| Crystal | Symmetry | System | Method | Remark | Result | measured |
|---|---|---|---|---|---|---|
| TaMoS4 | P-6m2 | biaxially strained by -0.5% in the (0001) plane | revPBE+SOC | - | electronic DOS in a window of about ±0.2 eV centered on the Fermi energy 0.368 states/eV per atom | - |
| ordered Hf0.25Zr0.75S2 | P4/mmm | - | PBEsol | - | E_form -1.33 eV/atom | - |
| ruthenium diselenide | P63/mmc | - | PBE+D3(BJ) | - | D_calc 7.311 g/cc; average nearest-neighbor distance 2.490 Å; lattice parameter a 3.408 Å; unit cell dimension c 11.70 Å; minimum Ru–neighbor distance d_min 2.490 Å | RuSe2 (pyrite, Pa-3): density = 8.25 g/cm³ |
| chromic chloride | - | 2D sheet | MACE-MPA-0 (machine-learned potential) | without LO-TO splitting | highest optical phonon frequency at Γ 354 cm⁻¹ | - |
| MgSnCSe | R3m | -2.4% uniaxial deformation along [11-20], cell otherwise fixed | MACE-MPA-0 (machine-learned potential) | - | lowest optical phonon frequency at Γ (imaginary shown as negative) 87.85 cm⁻¹ | - |
| rutile VO2 | P42/mnm | -0.5% biaxial strain in the (001) plane | r2SCAN | doubtful | cell volume per atom 9.6 Å^3/atom | unstrained VO2 (P42/mnm): volume = 9.77 Å³/atom (diffraction) |
| InGaNAs | P3m1 | +2.4% uniaxial strain along [1-100] | PBE | doubtful: it includes the strain energy of another functional's geometry | total energy per atom referenced to zero strain -2.510 meV/atom | - |
| KIn2CP | P4mm | -0.75% biaxial strain in the (110) plane | PBE | - | cell volume per atom 26.0 Å^3/atom | - |
| AuLi3Se2 | Cmme | - | PET-OMat-S (machine-learned potential) | - | cell volume per atom 26.2 Å^3/atom | - |
| GeSi2N4 | Pm | - | HSE06@PBE | - | calculated E_g 5.24 eV | - |
| ordered VS1.5Se0.5 | - | 2D sheet, under an in-plane biaxial strain of +4% | r2SCAN | - | average nearest-neighbor distance 2.420 Å; vertical distance between the top and bottom atoms 3.066 Å; shortest bond length from V to its first coordination sphere 2.393 Å; longest V–neighbour distance in the first coordination sphere 2.541 Å | - |
| Ba3ZrSn2O9 | Cmmm | constrained to the Ba3ZrTi2O9 lattice | r2SCAN | doubtful | directionally averaged hole effective mass (harmonic mean) 1.404 m₀ | - |
| Li2Cr3TeO8 | R-3m | biaxially strained by +2.25% in the (10-10) plane | PET-OMat-S (machine-learned potential) | - | cell volume per atom 11.7 Å^3/atom | - |
| NbMoCo2 | Cmmm | - | PET-OMat-S (machine-learned potential) | without LO-TO splitting | highest optical phonon frequency at Γ 262 cm⁻¹ | - |
| ordered In0.5Ga0.5P | P3m1 | under +5.4% shear between [1-100] and [11-20] | GW (G0W0 from PBEsol) | - | calculated E_g 1.14 eV | In0.5Ga0.5P (phase not stated): band gap = 1.83 eV (p-type) |
| B2NP | P-6m2 | - | rVV10 | - | cell volume per atom 12.8 Å^3/atom | - |
| ZrWS2 | Pmm2 | -2% uniaxial strain along [010] | PBE | - | electronic DOS in a window of about ±0.2 eV centered on the Fermi energy 0.519 states/eV per atom; avg. Fermi velocity v_F 4.708 10⁵ m/s; tension-positive uniaxial stress -4.862 GPa | - |
| ordered CrP0.5Sb0.5 | P-6m2 | - | r²SCAN+rVV10 | not the ground state | electronic DOS in a window of about ±0.2 eV centered on the Fermi energy 0.395 states/eV per atom; avg. Fermi velocity v_F 4.835 10⁵ m/s; spin polarisation in the vicinity of the Fermi level 16.03 %; largest atomic spin magnetic moment 3.154 μB | - |
| In4O4TeSe | Cmmm | - | SevenNet-l3i5 (machine-learned potential) | - | B_0 75 GPa | - |
| ordered Sn0.25Si0.25Ge0.5O2 | P2/m | under +3.38% shear between [001] and [010] | r²SCAN+D3(BJ) | - | calculated smallest valence-to-conduction band gap at the same k-point 2.066 eV | - |
| AlB5P6 | Amm2 | - | PBE+D3(BJ) | - | calculated E_g 0.00 eV | - |
| strontium titanium oxide | Amm2 | - | GW (G0W0 from LDA) | - | calculated smallest valence-to-conduction band gap at the same k-point 3.911 eV | SrTiO3 (cubic perovskite, Pm-3m): smallest direct gap = 3.75 eV |
| cubic rubidium fluosilicate | Fm-3m | +1% uniaxial deformation along [001], cell otherwise fixed | PBE | - | low-frequency dielectric constant 6.1 | - |
| TiCo2Ni | P4/mmm | constrained to the FeCo2Ni lattice | LDA | - | net magnetic moment μ 0.14 Bohr magnetons per atom | - |